Computed values

DD-RSH-CAM gives a neutral Cl monovacancy (V_Cl) in trigonal Cl2La2Pb (P-3m1) (30-atom host supercell) (remark: doubtful) a net spin magnetic moment per cell of 0.500 μB and a largest atomic spin magnetic moment of 0.024 μB. r²SCAN+rVV10 gives rhombohedral BiO6Ru3 (R3) a near-Fermi-level density of states (DOS, window half-width ≈ 0.4 eV) of 0.625 states/eV per atom. DFT-PBEsol predicts that Sb substituting for Se (next to 3 Mg and 3 Pb) in MgPb3Se2Te2 (R3m) (1 in 8) (remark: doubtful) has a net spin magnetic moment per cell of 0.256 μB and a largest atomic spin magnetic moment of 0.051 μB. optPBE-vdW predicts that neutral H in an interstitial position (H_i) in triclinic P2S3SnY6 (P-1) (36-atom host supercell) has a near-Fermi-level density of states (DOS, window half-width ≈ 0.4 eV) of 0.315 states/eV per atom. DFT-HSE06 gives a neutral O interstitial in Lu2O2Se (P63/mmc) (30-atom cell, from the pure elements) (remark: doubtful: it includes the strain energy of another functional's geometry) a defect formation energy of 0.03 eV. DFT-HSE06 gives a neutral Pd antisite on the Au site (Pd_Au) (12-fold site) in monoclinic Au3La2Pd2 (C2/m) (28-atom simulation cell, with respect to the elemental phases) (remark: doubtful: it includes the strain energy of another functional's geometry) a defect formation energy of -0.16 eV. HISS gives the (001) tetragonal AuTa8 surface (I4/mmm) (3.4-Å-thick slab) (remark: doubtful: it includes the strain energy of another functional's geometry) a specific surface energy of 3.03 J m⁻². DFT-r2SCAN predicts that a neutral Se monovacancy (V_Se) (next to 3 Cu and 1 In) in monoclinic Cu2InSSe2 (Cc) (36-atom host supercell) has an average outward relaxation of the first-neighbor shell around the defect of 0.594 Å and a maximum change in position of a host atom of 0.682 Å. DFT-r2SCAN predicts that the (311) cubic CaTl3 surface (Pm-3m) (5.7-Å-thick slab) has an average nearest-neighbor distance of 3.060 Å, a film thickness (nucleus to nucleus) of 3.677 Å and a smallest interatomic separation of 2.967 Å. HISS predicts that the (001) surface of InAlSe2 (C2/c) (9.8 Å film) has a CBM depth below vacuum of 3.47 eV. DFT-r2SCAN gives hexagonal CdEuPb (P6_3mc) a total magnetic moment per atom of 2.34 Bohr magnetons per atom. DFT-HSE06 gives the (110) tetragonal O4TiV surface (I4_1md) (11.4-Å-thick slab) a largest atomic spin magnetic moment of 1.478 μB. r²SCAN+SOC predicts that the (100) tetragonal Cl2Cs2F2Pb surface (I4/mmm) (7.3-Å-thick slab) has a CBM depth below vacuum of 2.01 eV. vdW-DF-cx predicts that MoRuIr6Co4 (P-1) has a total magnetic moment per atom of 0.22 Bohr magnetons per atom. HSE12s gives the (11-20) trigonal BiBr6CsGe surface (P312) (14.5-Å-thick slab) a calculated band gap of 3.53 eV. DFT-HSE06 gives Co substituting for Ni in Ti2NiB2 (P4/mbm) (1 in 8) a near-Fermi-level density of states (DOS, window half-width ≈ 0.4 eV) of 0.324 states/eV per atom. mTASK gives the (001) surface of Li2O (P42/mnm) (4.6 Å film) a VBM depth below vacuum of 4.51 eV. DFT-r2SCAN predicts that a neutral La monovacancy (V_La) in tetragonal LaNi2Si2 (P4/nmm) (30-atom simulation cell, with respect to the elemental phases) has a defect formation energy of 4.70 eV. DFT-HSE06 predicts that Pb incorporated on the Pd sublattice (Pb_Pd) in pyrite-type palladium diselenide (substituted fraction x = 1/8) (remark: doubtful: it includes the strain energy of another functional's geometry) has an energy of substitution of 0.62 eV. DFT-HSE06 predicts that a neutral Mn antisite on the I site (Mn_I) in trigonal GeI6Mn2 (P-31m) (27-atom simulation cell, with respect to the elemental phases) (remark: not the ground state; doubtful: it includes the strain energy of another functional's geometry) has a defect formation energy of 2.93 eV. DFT-PBEsol gives the (001) monoclinic BiIn4 surface (C2/m) (5.5-Å-thick slab) (remark: doubtful) a near-Fermi-level density of states (DOS, window half-width ≈ 0.2 eV) of 0.418 states/eV per atom. DFT (LDA) gives tetragonal manganese aluminum (MnAl) (P4/mmm) a total magnetic moment per atom of 1.18 Bohr magnetons per atom. DFT (LDA) predicts that the (100) tetragonal Rh2ScSi2 surface (I4/mmm) (3.9-Å-thick slab) has a specific surface energy of 2.33 J m⁻². DFT-r2SCAN predicts that monoclinic P3Sb4Se (Pm) has a near-Fermi-level density of states (DOS, window half-width ≈ 0.4 eV) of 0.307 states/eV per atom. DFT-r2SCAN gives a (101) film of Ag2In (~8 Å thick ({610} of the parent cubic lattice), outermost In replaced by Sn) (remark: doubtful) a near-Fermi-level density of states (DOS, window half-width ≈ 0.2 eV) of 0.337 states/eV per atom. PBEsol+DMFT predicts that the (111) cubic Cl6PdTl2 surface (Fm-3m) (11.2-Å-thick slab) has a largest long-lived d-shell local moment in the paramagnetic state of 0.030 μB and a largest unscreened (instantaneous) d-shell local moment of 1.068 μB. r²SCAN+D3(BJ) predicts that trigonal Cd2H2O3 (P-3m1) has an atomic volume of 10.9 Å³ per atom. DFT-r2SCAN predicts that neutral Cu in an interstitial position (Cu_i) in trigonal CaMg2S3 (P-3m1) (24-atom host supercell) (remark: doubtful) has a net spin magnetic moment per cell of 0.434 μB and a largest atomic spin magnetic moment of 0.036 μB. r²SCAN+D3(BJ)-ATM gives Cd incorporated on the vanadium sublattice (Cd_V) in monoclinic lanthanum vanadate (LaVO4) (P2_1/c) (substituted fraction x = 1/4) (remark: doubtful) a calculated largest gap near E_F of 1.456 eV. Experiment gives LaVO4 (P21/c) an optical gap of 3.4 eV (roughly, from a Tauc plot that assumes an indirect gap, at room temperature, by diffuse reflectance, on a polycrystal). HSEsol predicts that Te substituting for Se (site 1 of 2) in a sheet of Ge4SSe3 (16.7% Te) has a VBM depth below vacuum of 4.47 eV. OFR2 gives the (110) tetragonal C3Hf2V surface (I4/mmm) (9.0-Å-thick slab) an electron work function of 3.67 eV. DFT-PBEsol gives a neutral F monovacancy (V_F) in trigonal F6Li2W (P-31m) (27-atom host supercell) a near-Fermi-level density of states (DOS, window half-width ≈ 0.4 eV) of 0.903 states/eV per atom.